{"formula": "CuBiOTe", "sg": "P4/nmm", "case": "+0.75% uniaxial strain along [100]", "xc": "v2-sregTM", "calculated band gap [eV]": 0.0, "observed": "unstrained CuBiOTe (P4/nmm): band gap 0.4 eV (approximate value)"}
{"formula": "Mg5ZnO6", "sg": "P31m", "xc": "HSE06 hybrid DFT", "calculated band gap [eV]": 4.6}
{"formula": "Ca2AgCd", "sg": "P4/mmm", "case": "using the Ca2AgIn cell parameters", "xc": "HSEsol", "calculated band gap [eV]": 0.0}
{"formula": "ordered WIn0.5Ga0.5O4", "sg": "Imm2", "case": "under 3 GPa", "xc": "WC", "calculated band gap [eV]": 0.0}
{"formula": "Y2ZnAl6", "sg": "C2/m", "xc": "DFT (PBEsol)", "remark": "doubtful: it relaxed to a cell whose proportions differ from the given one's by over 8%", "calculated band gap [eV]": 0.0}
{"formula": "InAlS3", "sg": "R3m", "case": "(0001) in-plane biaxial strain of +1.5%", "xc": "rev-vdW-DF2", "calculated band gap [eV]": 1.6}
{"formula": "Ga3PAsSb", "sg": "Imm2", "xc": "DFT (PBEsol)", "calculated band gap [eV]": 0.3}
{"formula": "ZrGeO4", "sg": "I41/a", "case": "+1.6% biaxial strain in the (100) plane", "xc": "HLE17", "calculated band gap [eV]": 4.2}
{"formula": "cubic boron arsenide", "sg": "F-43m", "case": "shear strain of +1.12% between the [110] and [001] directions", "xc": "WC", "calculated band gap [eV]": 1.1, "observed": "unstrained BAs (cubic (zinc blende), F-43m): band gap 1.82 eV (single crystal, 300 K, UV-visible absorption)"}
{"formula": "Au2In", "sg": "I4/mmm", "xc": "HSE06 hybrid DFT", "calculated band gap [eV]": 0.0}
{"formula": "Zr2Sn", "sg": "Cmmm", "xc": "r2SCAN meta-GGA", "calculated band gap [eV]": 0.0}
{"formula": "Ta2Ti3VC3", "sg": "P3m1", "xc": "HSE06 hybrid DFT", "calculated band gap [eV]": 0.0}
{"formula": "KMgVO4", "sg": "Cmcm", "xc": "HSE06 hybrid DFT", "calculated band gap [eV]": 5.0}
{"formula": "HfNb3Ru2N6", "sg": "P3m1", "xc": "r2SCAN meta-GGA", "calculated band gap [eV]": 0.0}
{"formula": "HfGaSe", "sg": "P4/nmm", "xc": "HSE06 hybrid DFT", "calculated band gap [eV]": 0.0}
{"formula": "Ga7PAs5Sb", "sg": "R3m", "xc": "r2SCAN meta-GGA", "remark": "doubtful: the gap is so narrow that the bands may be crossed or inverted", "calculated band gap [eV]": 0.1}
{"formula": "MgSc2SnO6", "sg": "R3", "case": "at 12 GPa", "xc": "HSE06 hybrid DFT", "calculated band gap [eV]": 6.0}
{"formula": "Cs2BeO2", "sg": "I4/mmm", "xc": "HSE06 hybrid DFT", "calculated band gap [eV]": 4.2}
{"formula": "TiNi2Si2", "sg": "I4/mmm", "xc": "optB86b-vdW", "calculated band gap [eV]": 0.0}
{"formula": "Mo8Pd", "sg": "I4/mmm", "case": "using the Nb8Pd cell parameters", "xc": "SG4", "calculated band gap [eV]": 0.0}
{"formula": "LaSc2Cu", "sg": "P4mm", "xc": "HSE06 hybrid DFT", "calculated band gap [eV]": 0.0}
{"formula": "KLi2SbS4", "sg": "I-42m", "xc": "r2SCAN meta-GGA", "calculated band gap [eV]": 2.6}
{"formula": "TiAlGe", "sg": "P-62m", "case": "using the ScAlGe cell parameters", "xc": "HSE06 hybrid DFT", "calculated band gap [eV]": 0.0}
{"formula": "Ga3AlAs2P2", "sg": "Pmm2", "xc": "optB88-vdW", "calculated band gap [eV]": 1.0}
{"formula": "cubic lithium antimonide", "case": "(001) in-plane biaxial strain of +1%", "xc": "LDA+SOC", "calculated band gap [eV]": 0.4, "observed": "unstrained Li3Sb (β, Fm-3m): band gap 1.25 eV"}
{"formula": "Mg3ZnO2S2", "sg": "Pmm2", "xc": "HSE06 hybrid DFT", "calculated band gap [eV]": 2.9}
{"formula": "ordered Na0.5Li0.5AuF4", "sg": "C2/m", "case": "(001) in-plane biaxial strain of +2.4%", "xc": "evGW@r2SCAN", "calculated band gap [eV]": 8.1}
{"formula": "Pb2SrS3", "sg": "P-3m1", "case": "using the Ba2SrS3 cell parameters", "xc": "WC", "calculated band gap [eV]": 1.2}
{"formula": "LaPtBiO6", "sg": "P312", "xc": "HSE06 hybrid DFT", "calculated band gap [eV]": 2.9}
{"formula": "SrHfSe3 (strontium hafnium selenide)", "sg": "P-1", "xc": "AM05", "calculated band gap [eV]": 0.4}
{"formula": "Na2InSbIBr5", "sg": "P1", "xc": "mBEEF", "calculated band gap [eV]": 2.0}
{"formula": "Zr4Pt3NiGe4", "sg": "R3m", "xc": "r2SCAN0", "calculated band gap [eV]": 1.9}